DFT results

DFT-PBE gives LaRhS3 (Pnma) a volume of 20 Å3/atom.
r²SCAN+U gives MnPdF₄ (I4₁md, No. 109) a volume of 14 Å3/atom.
DFT-PBE gives Cr₂F₅ (Imma, No. 74) a volume of 17 Å3/atom. Experiment gives Cr2F5 (C2/c) a volume of 12.87 Å³/atom (diffraction).
DFT-r2SCAN predicts that SrIrIn (Pnma, No. 62) (no spin) has a volume of 24 Å3/atom.
DFT-r2SCAN gives LaGeBi (Cmcm) a volume of 29 Å3/atom.
r²SCAN+D4 gives (PHClF)(PCl₂F) (P1, No. 1) a volume of 22 Å3/atom.
DFT-HSE06 predicts that TiGeSiO6 (I212121) has a volume of 13 Å3/atom.
DFT-r2SCAN gives K₄Na₄O(O₂)₃ (P6̄m2, No. 187) a volume of 16 Å3/atom.
DFT-r2SCAN gives CaPb(BO₃)₂ (R3̄, No. 148) a volume of 12 Å3/atom.
DFT-PBE gives K₄Th₃O₈ (C2/m, No. 12) a volume of 20 Å3/atom.
r²SCAN+U predicts that Mn2TaO6 (Cmmm) has a volume of 11 Å3/atom.
r²SCAN+U gives Cs₂KCrCl₆ (Fm3̄m, No. 225) a volume of 30 Å3/atom.